Simulation summary

| Formula | Symmetry | System | Method | Result | experiment |
|---|---|---|---|---|---|
| zircon-type lutetium orthophosphate | - | - | HSEsol | formation energy -3.24 eV/atom | formation enthalpy -1956 kJ/mol (powder, 298.15 K, oxide-melt solution calorimetry) |
| monoclinic LiSrBO3 | P21/c | based on the r2SCAN crystal structure | G₀W₀@r2SCAN | computed band gap 7.52 eV | LiSrBO3 (P21/c): optical gap 5.81 eV (powder, sol-gel phosphor host, Gd-doped samples studied, diffuse reflectance) |